Computed values

Crystal; Symmetry; System; experimental value; Functional; Vacuum work function [eV]
Nd2PdAu2; C2/m; (20-1) surface; -; DFT (r2SCAN); 2.85
ThRu₂Ge₂; I4/mmm; (103) facet; -; DFT (r2SCAN); 4.09
Fe8Al; I4/mmm; (211) surface; -; DFT (r2SCAN); 4.16
Zr₂Zn; I4/mmm; (112) facet; -; DFT (r2SCAN); 3.82
Zr₅Sn₃Si; P6₃/mcm; (112̄2) facet; -; DFT (r2SCAN); 3.99
Zr₂ZnC; Cmcm; (001) facet; -; DFT (r2SCAN); 3.77
body-centered cubic Ta; -; (110) facet; work function 4.8 eV (bcc, (110) face); DFT (r2SCAN); 4.84
PrTiN₂; R3̄m; (101̄4) facet; -; DFT (r2SCAN); 1.93